Computed values

La₂Ir₃Al (R3̄m), neutral missing iridium atom, Ir-rich by DFT (r2SCAN) → defect formation enthalpy ΔH_f 2.04 eV
Ta₂V₃C₄ (C2/m) by DFT (r2SCAN) → crystallographic density D_x 9.61 g/cc, formation energy with respect to competing phases 26 meV/atom, atomisation energy per atom 7.37 eV atom⁻¹, DOS at the Fermi level 0.44 per eV per atom
BaLa₂O₄ (Fd3̄m) by hybrid DFT (HSE06) → formation energy from the elements -3.25 eV atom⁻¹
B1 calcium polonide by r²SCAN+rVV10 → V/N 34.4 Å^3/atom
Mn₂Fe₅Al (P4/mmm) by DFT (r2SCAN) → formation energy from the elements -0.03 eV atom⁻¹
Zr₅NiSn₃ (P6₃/mcm), (101̄2) face, no spin by DFT-PBEsol → work function Φ 4.07 eV
V₄Al₂CN (P3̄m1), (101̄0) face by RPBE (remark: on (10−10), next to Al and V) → DFT-RPBE CO dissociation barrier starting from the gas-phase molecule 0.25 eV, activation barrier E_a for CO(ads) dissociation calculated with the RPBE functional 1.48 eV, RPBE energy of the CO dissociation transition state relative to the gas-phase molecule and clean surface 0.25 eV, dissociative chemisorption energy of CO with fragments on neighbouring sites at the RPBE level -1.65 eV
Ni₅ZrO₄(BO₃)₂ (Pnma) by DFT (r2SCAN) → total magnetic moment per atom 0.00 μB/atom
PuRu2Si2 (I4/mmm) by DFT (r2SCAN) → V/N 16.9 Å^3/atom
HgGeS (P2₁/m) by hybrid DFT (HSE06) → calculated minimum direct energy gap 0.26 eV, bandgap calculated with spin–orbit coupling (SOC) 0.00 eV
zinc azide (C2) by DD-r²SCANH with spin-orbit coupling → calculated band-gap energy 6.73 eV
Li2InAlTe4 (I-4) by r²SCAN+rVV10 → crystallographic density D_x 4.43 g/cc, formation energy with respect to competing phases -1 meV/atom, atomisation energy per atom 3.23 eV atom⁻¹
Ag8In8AsTe7Se8 (C2) by HSEsol → formation energy from the elements -0.39 eV atom⁻¹
Sn₂₄Ge₇VTe₃₂ (R3m) by r²SCAN+rVV10 → K_0 38 GPa
WSi₈As₇S₈ (P1) by hybrid DFT (HSE06) → calculated band-gap energy 1.50 eV
PrCuGe₂ (Cmcm), (131) face by DFT (r2SCAN) → work function Φ 3.94 eV
Ca₂MgO₃ (P3̄m1), magnesium-site sodium by the study of a defect in DD-RSH-CAM (with r²SCAN's lattice and size correction) → donor ionisation energy E_C − E_D calculated with DD-RSH-CAM 6.56 eV, DD-RSH-CAM acceptor ionisation energy of the defect, measured from the valence band edge 1.68 eV, DD-RSH-CAM depth of the defect's deepest level from the nearer band edge 1.68 eV
Cu₂SnTeSe₂ (Imm2), neutral missing copper atom by DFT (r2SCAN) → ΔM_tot per vacancy 0.00 μ_B
Mn₅Fe₅Ga₂ (C2/m), (201̄) face by DFT (r2SCAN) → work function Φ 4.12 eV
MgCdSeS (P3m1) by HSEsol → formation energy from the elements -1.12 eV atom⁻¹
Co3NiSi8 (Pm-3m), pH: 0 by a Pourbaix diagram (r²SCAN, with tabulated energies of ions and oxides) → Gibbs free energy relative to the stable Pourbaix phases at 0.34 V and pH 0 3.73 eV atom⁻¹, fraction of atoms, not counting oxygen and hydrogen, that pass into solution or the gas phase at pH 0 and a potential of 0.34 V 100 %, Pilling–Bedworth ratio for the O-containing solids formed at pH 0 and 0.34 V 0.0
InSn₂S₄ (P2₁/m) by r²SCAN+rVV10, with faces that a learned potential relaxed and DFT didn't → formation energy of a 5 nm nanoparticle from MLIP-relaxed slabs (no DFT relaxation) -0.491 eV atom⁻¹
Cd₃₁TiO₁₆Te₁₆ (C2) by DFT (r2SCAN) → formation energy from the elements -0.82 eV atom⁻¹
ScSbTe₃ (R3m) by G0W0 with spin-orbit coupling → calculated band-gap energy 0.50 eV
wurtz-stannite Cu₂MgSiS₄ by HSE06 with spin-orbit coupling where it matters, at 300 K → density of states effective mass of holes calculated with the HSE06 hybrid functional 1.43 m₀
Na₄Ni₅O₁₀ (P1̄), (120) face by r²SCAN+U → E_surf 0.69 J m-2
BiZr2O2 (I4/mmm) by r²SCAN+rVV10 → V/N 16.1 Å^3/atom
Nb5Ge3B (P63/mcm), (0001) surface by the study of adsorption in HSE06 (starting from r²SCAN's structures) → HSE06-calculated nitrogen adsorption energy ΔE_N -1.71 eV
Zn7Ni8SnO16 (R-3m) by r²SCAN+U → V/N 9.8 Å^3/atom
Tm₄Ir₇Ge₆ (Im3̄m) by DFT (r2SCAN) (remark: 4f moments left out) → total magnetic moment per atom 0.00 μB/atom
USbTe (P4/nmm) by r²SCAN+rVV10 → crystallographic density D_x 9.35 g/cc, formation energy with respect to competing phases -136 meV/atom, atomisation energy per atom 4.70 eV atom⁻¹, DOS at the Fermi level 0.64 per eV per atom
Li₂Ag₄In₃ (C2/m), (001) face, slab: large by BEEF-vdW, on RPBE's structures (remark: relaxed again to a volume 8% larger than its try's) → Cl adsorption energy (BEEF-vdW) -0.98 eV